DFT results

Within rev-vdW-DF2, the vanadium manganese telluride VMn3Te8 in R-3m is found to have an a of 7.476 Å, a length of lattice vector c of 19.16 Å, a ρ of 6.642 g/cc and a mean nearest-neighbor separation of 2.674 Å.
Within r2SCAN+rVV10, the silver molybdenum bromide Ag2MoBr6 in R-3 is found to have an a of 6.867 Å, a length of lattice vector c of 17.82 Å, a ρ of 5.415 g/cc, a mean nearest-neighbor separation of 2.623 Å, a shortest Ag nearest-neighbour distance of 2.811 Å and a longest center-to-vertex distance in the Ag coordination polyhedron of 2.851 Å.
Within r2SCAN+rVV10, Pt2NiPdS8 in P-1 is found to have an a of 6.048 Å, a b of 6.099 Å, a length of lattice vector c of 7.028 Å, a ρ of 6.330 g/cc and a mean nearest-neighbor separation of 2.323 Å.
Ge1 Se2 Sn1 in R-3m was studied in DFT (r2SCAN), where its a equals 4.107 Å, its length of lattice vector c equals 40.49 Å, its ρ equals 5.884 g/cc and its mean nearest-neighbor separation equals 2.894 Å.
Within HSE06+D3, HgN3 (mercurous azide) in P2_1/c (pressurized to 2 GPa) is found to have an a of 3.523 Å, a length of lattice vector c of 6.177 Å, a ρ of 6.379 g/cc, a mean nearest-neighbor separation of 1.416 Å and a ΔV/V of -8.516 %. In the lab, HgN3 (P21/c) shows a = 3.579 Å (diffraction, on the paper's own axes).
Within HSE06+D3, SiH3F in P21/c is found to have an a of 4.528 Å, a b of 7.813 Å, a length of lattice vector c of 8.576 Å, a ρ of 1.220 g/cc, a mean nearest-neighbor separation of 1.504 Å and a conventional unit-cell parameter β of 115.9 degrees.
fcc argon (pressurized to 1.5 GPa) was studied in HSE06+D3, where its a equals 5.059 Å, its ρ equals 2.049 g/cc, its mean nearest-neighbor separation equals 3.577 Å, its shortest Ar nearest-neighbour distance equals 3.577 Å, its longest center-to-vertex distance in the Ar coordination polyhedron equals 3.577 Å and its ΔV/V equals -23.87 %. In the lab, Ar (fcc, Fm-3m) at ambient pressure shows a = 5.3 Å and a density of 1.623 g/cm³ (at triple point).
Cu2CdSnTe4 in I-42m (+1% uniaxial strain along [110]) was studied in DFT (r2SCAN), where its a equals 6.287 Å, its length of lattice vector c equals 12.30 Å, its ρ equals 5.934 g/cc, its mean nearest-neighbor separation equals 2.648 Å, its shortest Te nearest-neighbour distance equals 2.587 Å and its longest center-to-vertex distance in the Te coordination polyhedron equals 2.848 Å. When unstrained Cu2CdSnTe4 (stannite, I-42m) is measured, a = 6.198, c = 12.256 Å (300 K). When unstrained Cu2CdSnTe4 (tetragonal, I-42m) is measured, the density is 6.1318 g/cm³ (calculated from lattice parameters, X-ray diffraction).